First-principles data

| Formula | Symmetry | Functional | Remark | Average volume per atom [A^3/atom] | expt. |
|---|---|---|---|---|---|
| Co2Ge2ScZn | P-3m1 | DFT-PBEsol | - | 14.0 | - |
| ordered GaAs0.5Sb0.5 | Pmn21 | DFT-HSE06 | - | 25.8 | - |
| C2SiTi | R3m | DFT-PBEsol | - | 11.6 | - |
| Ge2Mg2Se3Te3 | Cm | DFT-r2SCAN | - | 27.7 | - |
| Cl2IK3 | P-3m1 | DFT-PBEsol | - | 34.2 | - |
| CdHg2Mg2S8Zn3 | Pm | MACE-MPA-0 (machine-learned potential) | - | 23.4 | - |
| AlCu2Pt | I-4m2 | DFT-PBEsol | - | 12.9 | - |
| MoReS6Ta | Cm | r2SCAN+D3(BJ) | - | 18.1 | - |
| CuNi2 | C2/c | PET-OMat-S (machine-learned potential) | - | 11.1 | - |
| AgAsGa2Se2 | I-4m2 | MACE-MPA-0 (machine-learned potential) | - | 25.3 | - |
| RhSn2 | I4/mcm | DFT-PBEsol | - | 19.4 | volume 19.25 Å³/atom (diffraction) |
| ordered Cs0.5K0.5Au | P4/mmm | BLYP | - | 41.3 | - |
| IrNiSrZn | R3m | DFT-r2SCAN | - | 20.2 | - |
| CuNiSbS3 | P212121 | PET-OMat-S (machine-learned potential) | - | 18.9 | - |
| TiV3 | Cmcm | r2SCAN+rVV10 | - | 14.1 | - |
| Al9Ti2W | Fmmm | EAM (force field) | doubtful: it relaxed to a cell whose proportions differ from the given one's by over 8% | 16.8 | - |